Pb₂GeSSe₂ (Imm2, orthorhombic), in the Pb₂SnSSe₂ lattice by SevenNet-l3i5 (machine-learned potential) (remark: without LO-TO splitting) → highest Γ-point phonon frequency 179 cm-1
NiAs-type TiS, under +1.5% shear between [112̄0] and [11̄00] by DFT-LDA (remark: without LO-TO splitting) → highest Γ-point phonon frequency 371 cm-1
Pb2SeTe (P4/nmm), +2.4% biaxial strain in the (001) plane, other dimensions held by hybrid DFT (HSE06) (remark: without LO-TO splitting) → highest Γ-point phonon frequency 125 cm-1
Fr₂BaCl₄ (I4/mmm, tetragonal) by BLYP+SOC (remark: without LO-TO splitting) → highest Γ-point phonon frequency 193 cm-1
MnB2 (P63/mmc) by DFT (PBEsol) (remark: without LO-TO splitting) → highest Γ-point phonon frequency 1022 cm-1
zinc-blende SiC, (111) in-plane biaxial strain of +1%, no out-of-plane cell relaxation by EDIP (force field) (remark: without LO-TO splitting) → highest Γ-point phonon frequency 1089 cm-1; vs experiment: unstrained SiC (3C (zinc blende), F-43m): highest zone-centre phonon = 797.5 cm⁻¹ (292 K, FTIR reflectance)
MnFeAl2 (Fm-3m) by DFT (r2SCAN) (remark: without LO-TO splitting) → highest Γ-point phonon frequency 324 cm-1
RbBeP (P-6m2), on the lattice of RbBeAs by DFT (PBEsol) (remark: without LO-TO splitting) → highest Γ-point phonon frequency 500 cm-1
V5Pd (Cmmm) by PET-OMAD-S (machine-learned potential) (remark: without LO-TO splitting) → highest Γ-point phonon frequency 280 cm-1
Ni₇Ag (Fm3̄m, cubic), in the Pd₇Ag lattice by MACE-MPA-0 (machine-learned potential) (remark: without LO-TO splitting) → highest Γ-point phonon frequency 140 cm-1
Sc2CuZn3 (R-3m) by DFT (PBEsol) (remark: without LO-TO splitting) → highest Γ-point phonon frequency 272 cm-1
CuAlTe₂ (Pm, monoclinic), pressure: 2 GPa by rVV10 (remark: without LO-TO splitting) → highest Γ-point phonon frequency 331 cm-1
Mo₂Ti₃Mn (R3̄m, rhombohedral), in the Ta₂Ti₃Mn lattice by HSEsol (remark: without LO-TO splitting) → highest Γ-point phonon frequency 398 cm-1
ScY₄N₅ (I4/m, tetragonal), in the ScIn₄N₅ lattice by DFT (PBEsol) (remark: without LO-TO splitting) → highest Γ-point phonon frequency 577 cm-1
Cd4SnSiO8 (I-4) by r2SCAN+D3(BJ)-ATM (remark: without LO-TO splitting) → highest Γ-point phonon frequency 885 cm-1
CsRbLiRhBr6 (P3m1) by DFT (PBEsol) (remark: without LO-TO splitting) → highest Γ-point phonon frequency 290 cm-1